DFT results

Within SevenNet-0 (machine-learned potential), rhombohedral Fe2RuNi (R-3m, no. 166) is found to have an E_form of 0.1 eV atom⁻¹.

Within DFT (LDA), tetragonal scandium niobate (P-4m2, no. 115) (at 4 GPa) is found to have a mean atomic volume of 10 Å3/atom.

When unstrained ZrMo2O8 (monoclinic, C2/c) is measured, the density is 4.771 g/cm³ (powder, X-ray density, X-ray diffraction). Within PBE+D3(BJ), ZrMo2O8 (P-3m1) (-0.75% biaxial strain in the (0001) plane) is found to have a cell parameter a of 5.879 Å, a unit cell dimension c of 5.955 Å, a ρ of 3.829 g/cm3, a mean nearest-neighbor separation of 1.790 Å, a minimum distance from Zr to its nearest neighbors of 2.079 Å and a longest Zr–neighbour distance in the first coordination sphere of 2.079 Å.

In experiments on AlAs (F-43m), the volume is 22.67 Å³/atom (diffraction). wurtzite aluminum arsenide (P63mc, no. 186) was studied in r2SCAN+D4, where its mean atomic volume equals 23 Å3/atom.

Within DFT (LDA), cubic aluminium monoxide (F-43m, no. 216) is found to have a ρ of 3.244 g/cm3, a mean nearest-neighbor separation of 1.926 Å, a cell parameter a of 4.448 Å and an average of the 4 shortest interatomic distances from the Al site of 1.926 Å.

Within HSE06@PBE, hexagonal LaH2F (P6/mmm, no. 191) (-2% uniaxial strain along [11-20]) is found to have a calculated Eg of 3.1 eV.

rhombohedral Ba2STe (R-3m, no. 166) (on the lattice of Eu2STe) was studied in WC, where its calculated minimum vertical band gap equals 0.807 eV.

Within DFT-PBEsol, GaAlO3 (R32) (+1.5% biaxial strain in the (0001) plane, other dimensions held) is found to have a mean nearest-neighbor separation of 1.918 Å, a minimum distance from Al to its nearest neighbors of 1.894 Å and a longest Al–neighbour distance in the first coordination sphere of 2.000 Å.

AgNbO3 (Pm-3m) was studied in MACE-MPA-0 (machine-learned potential), where its energy per atom referenced to the Cmcm structure equals 20.87 meV/atom.

trigonal InScAl2N4 (P3m1, no. 156) was studied in DFT-PBE, where its mh* (harmonic average over directions) equals 0.738 m_0, its isotropic shear modulus μ (Hill approximation) equals 70.35 GPa, its E_Hill equals 183.3 GPa, its C11 equals 255.9 GPa and its C12 equals 104.1 GPa.

Within DFT-r2SCAN, Li2ClBr (P3m1) (+2% biaxial strain in the (0001) plane) (remark: without LO-TO splitting) is found to have an ω_max(Γ) of 356 cm^-1.

Gd2Co2AlAs (P4mm) was studied in PET-OMat-S (machine-learned potential), where its wavenumber of the lowest-lying optical phonon at the Brillouin zone centre (negative if imaginary) equals 79.72 cm^-1.

Within DFT-r2SCAN, rhombohedral NaMn8O13 (R-3, no. 148) is found to have a net spin moment of 1.4 μ_B/atom.

Within PET-OMAD-S (machine-learned potential), tetragonal Cs2TiBrI5 (I4mm, no. 107) (remark: without LO-TO splitting) is found to have an ω_max(Γ) of 238 cm^-1.

Within DFT-PBE, Fe4Co3 (R3) (at 10 GPa) is found to have a cell parameter a of 6.403 Å, a unit cell dimension c of 5.923 Å, a ρ of 9.480 g/cm3, a mean nearest-neighbor separation of 2.409 Å, a minimum distance from Fe to its nearest neighbors of 2.408 Å and a longest Fe–neighbour distance in the first coordination sphere of 2.431 Å.

Within rVV10, orthorhombic NbVSi2 (Cmmm, no. 65) (remark: doubtful: it includes the strain energy of another functional's geometry) is found to have an E_form of -0.2 eV atom⁻¹.